Computed values

Calculations on Ca6CoN5 (space group P63/mcm) with r²SCAN yield a volume per atom of 16.9 A^3/atom.
With r²SCAN, we obtain for Ba5Ru2O10 (space group C2221) a volume per atom of 16.3 A^3/atom. Experimentally, Ba5Ru2O10 (P63/mmc) has a volume of 16.32 Å³/atom (293 K, diffraction).
Calculations on cinnabar-type HgSe (space group P3221) with r2SCAN+rVV10 yield a volume per atom of 26.1 A^3/atom. Experimentally, HgSe (F-43m) has a volume of 28.07 Å³/atom (diffraction).
With r²SCAN, we obtain for MgAs2O6 (space group P-31m) a volume per atom of 10.0 A^3/atom.
With r2SCAN+U, we obtain for KTi2F7 (space group P2/m) a volume per atom of 13.3 A^3/atom.
With r²SCAN, we obtain for rubidium hexatitanate (Rb2Ti6O13) (space group C2/m) a volume per atom of 13.0 A^3/atom.
With r²SCAN, we obtain for YBO2Se (space group Cmc21) a volume per atom of 19.4 A^3/atom.
With r2SCAN+rVV10, we obtain for aluminum chloride (AlCl3) (space group C2/m) a volume per atom of 22.1 A^3/atom. Experiment gives it a volume of 22.09 Å³/atom (diffraction).
With r2SCAN+U, we obtain for orthorhombic gadolinium nickelate a volume per atom of 10.8 A^3/atom.
With r²SCAN, we obtain for La3CuSiS7 (space group P63) a volume per atom of 22.6 A^3/atom.
With r2SCAN+rVV10, we obtain for Ag2PtF6 (space group R-3) a volume per atom of 13.6 A^3/atom.
Calculations on Sr3TeS2 (space group P-3m1) with r2SCAN+rVV10 yield a volume per atom of 30.2 A^3/atom.
Calculations on TaMoO4 (space group I41md) with r2SCAN+U yield a volume per atom of 11.7 A^3/atom.
Calculations on HfZrSi2O8 (space group I-4m2) with r²SCAN yield a volume per atom of 10.9 A^3/atom.
With r²SCAN, we obtain for RbLiS (space group P4/nmm) a volume per atom of 23.6 A^3/atom. In the lab, it shows a volume of 23.67 Å³/atom (diffraction).
With r²SCAN, we obtain for magnesium dimolybdate (MgMo2O7) (space group P21) a volume per atom of 15.9 A^3/atom. When MgMo2O7 (P21/c) is measured, the volume is 15.68 Å³/atom (diffraction).
With r²SCAN, we obtain for Ba2MgF6 (space group I4/mmm) a volume per atom of 14.8 A^3/atom.
With r²SCAN, we obtain for SrAl2C2 (space group P-3m1) a volume per atom of 14.1 A^3/atom.
With r²SCAN, we obtain for La2Cu2O5 (space group C2/m) a volume per atom of 14.1 A^3/atom. When La2Cu2O5 (Pbam) is measured, the volume is 12.44 Å³/atom (10 K, diffraction).
Calculations on La2MgNiO6 (space group R-3) with r2SCAN+U yield a volume per atom of 11.4 A^3/atom.
With r²SCAN, we obtain for YSc3S6 (space group P21/m) a volume per atom of 20.4 A^3/atom.
With r²SCAN, we obtain for PbPa2O6 (space group P-3m1) a volume per atom of 14.3 A^3/atom.
With r2SCAN+U, we obtain for Ca2MoO4 (space group Pbca) a volume per atom of 13.2 A^3/atom.
With r2SCAN+rVV10, we obtain for V3WSe8 (space group Cm) a volume per atom of 20.5 A^3/atom.